Simulation summary

Crystal & Space group & Case & Functional & Remark & Result & measured \\
\hline
La$_2$Ni$_4$GaGe$_3$ & P$\bar{4}$m2 & - & r2SCAN & - & net magnetic moment 0.00 μB/atom & - \\
Rb2MgI4 & I4/mmm & - & r2SCAN+rVV10 & - & formation energy -1.47 eV/atom & - \\
Ba$_3$Te$_2$O$_9$ & P6$_3$/mmc & - & r2SCAN & - & volume 15.3 Å³/atom & volume 15.19 Å³/atom (diffraction) \\
Tb$_5$NiPb$_3$ & P6$_3$/mcm & (10$\bar{1}$0) facet, no spin & r2SCAN & - & surface energy 1.00 J/m2 & - \\
PtGa$_{15}$Sn$_8$O$_{32}$ & P1 & - & r2SCAN & the magnetic order is undecided & largest atomic moment 0.38 μB; magnetisation 0.01 T; lead of parallel spins over the best other order 0.0 meV per magnetic atom & - \\
LiNbO3-type ZnGeO3 & R3c & - & r2SCAN & - & density 6.52 g/cm³; energy above competing phases 81 meV/atom; cohesive energy 4.47 eV/atom & - \\
CaYF$_5$ & C2/c & - & r2SCAN & - & formation energy -4.33 eV/atom & - \\
MoSi2-type TaNi$_2$ & - & (103) facet, no spin & r2SCAN & - & work function 4.66 eV & - \\
CuZr$_4$S$_8$ & F$\bar{4}$3m & - & r2SCAN & - & theoretical band gap 0.00 eV & - \\
Fe$_3$Zn$_4$ & P6$_3$/m & (0001) facet & RPBE & - & adsorption energy of O by RPBE -0.28 eV; adsorption energy of C by RPBE 2.08 eV; adsorption energy of C less that of O by RPBE 2.36 eV & - \\
ScInS3 & P-1 & - & r2SCAN+rVV10 & - & density 3.74 g/cm³; energy above competing phases 73 meV/atom; cohesive energy 4.64 eV/atom & - \\
Zr15N16 & P-1 & (13-1) surface & r2SCAN & on (13−1), O next to Zr, H to N and Zr & barrier to splitting adsorbed H2O in r2SCAN 0.06 eV; transition-state energy for splitting H2O in r2SCAN -0.866 eV & - \\
moncheite (PtTe$_2$) & - & - & optB86b-vdW & - & exfoliation energy 33.3 meV/Å² & - \\
Lu$_6$Al$_2$C & P4/mmm & - & r2SCAN+rVV10 & - & largest atomic moment 0.17 μB; magnetisation 0.00 T; size of the spin polarisation at Fermi level 0.00 %; lead of parallel spins over the best other order -6 meV per magnetic atom & - \\
GaTi4N3 & P63/mmc & (20-21) surface & PBEsol & - & surface energy 2.36 J/m2 & - \\
UAl3 & Pm-3m & no spin & r2SCAN & - & formation energy -0.08 eV/atom & UAl3 (Pm-3m): formation enthalpy -25.2 kcal/mol, or -0.273 eV/atom \\